{"formula": "Sc₃InO", "sg": "No. 221", "xc": "PET-OMAD-S (machine-learned potential)", "B0 [GPa]": 100}
{"formula": "V₅Pb", "sg": "No. 65", "xc": "PET-OMat-S (machine-learned potential)", "B0 [GPa]": 150}
{"formula": "In₃GaAsBi₃", "sg": "No. 160", "xc": "PET-OMat-S (machine-learned potential)", "remark": "metallic, and in good metals electrons carry most of the heat; the lattice part leaves out scattering by electrons, so may be too high", "lowest optical-branch frequency at the BZ center (negative for an imaginary mode) [cm⁻¹]": 16.30, "mean phonon thermal conductivity κph at a temperature of 300 K [W m⁻¹ K⁻¹]": 2.172, "300 K lattice thermal conductivity (LTC) transverse to the c axis [W m⁻¹ K⁻¹]": 2.416, "κL,c(300 K) [W m⁻¹ K⁻¹]": 1.683, "average lattice thermal conductivity of the isotopically pure crystal at 300 K [W m⁻¹ K⁻¹]": 2.174}
{"formula": "Sc3LiIn3Si2", "sg": "P-62m", "xc": "HSE", "calculated band gap Eg [eV]": 0.00}
{"formula": "WNbGe2", "sg": "P-6m2", "xc": "DFT-LDA", "formation energy [eV atom⁻¹]": -0.09}
{"formula": "Sr2SSe", "sg": "P4/mmm", "xc": "DFT-LDA", "calculated minimum direct energy gap [eV]": 2.172}
{"formula": "Nb2TiMo", "sg": "Cmm2", "xc": "GGA-PBEsol", "density of states N(E) averaged over approximately EF ± 0.2 eV [states/eV per atom]": 1.280, "⟨vF⟩ [10⁵ m/s]": 3.466, "polycrystalline shear modulus in the Voigt-Reuss-Hill approximation [GPa]": 42.34, "VRH-averaged elastic modulus E [GPa]": 117.7, "polarization-averaged intraband plasma energy [eV]": 5.961, "directionally averaged resistivity–mean free path product [10⁻¹⁶ Ω m²]": 6.378}
{"formula": "α-SnS", "sg": "Pnma", "xc": "r²SCAN", "volume per atom [Å³/atom]": 25.5, "measured": "volume 24.54 Å³/atom (diffraction)"}